DFT results

Ba2Ti2O5 [P4/mmm], (112) surface by r²SCAN -> surface energy 0.96 J/m2
HfCs2O3(1 0 0) slab [Cmc21] by r²SCAN -> surface energy 0.19 J/m2
Sr3LaCr2Mo2O12 [Pm] by r²SCAN -> volumetric mass density 6.14 g/cm³, ΔE vs. competing phases 19 meV/atom, cohesive energy 5.91 eV/atom, N(EF) 0.26 per eV per atom
Ag2Lu(0 0 1) slab [I4/mmm] by r²SCAN -> surface energy 1.43 J/m2
Cu3SiS4 [Pmn21] by HSE -> calculated band gap Eg 0.00 eV
HfSe2S [P21/m], Se self-interstitial by the study of a defect in HSE06 (with r2SCAN+rVV10's lattice and size correction) -> donor level below the CBM (HSE06) 0.90 eV
Al5FeMn4(1 0 5) slab [P4/mmm] by r²SCAN -> WF 4.62 eV
zinc-blende cuprous bromide by r2SCAN+rVV10 -> net magnetic moment μ 0.00 μ_B/atom
rhombohedral samarium oxide fluoride by the Hubbard-I limit (on PBEsol, with multiplets scaled to measurement) -> valence of the f ion in the Hubbard-I limit 3, Hubbard-I excitation energy for fⁿ → fⁿ⁺¹ + valence-band hole 5.0 eV
WIr2Zn [Pmmm] by r²SCAN -> net magnetic moment μ 0.00 μ_B/atom
Al3Fe4(0 0 1) slab [I4/mmm] by r²SCAN -> surface energy 1.33 J/m2
LaTlP2S6 [P21/c] by HSE -> calculated min. direct gap 3.65 eV, calculated E_gap with SO coupling 3.53 eV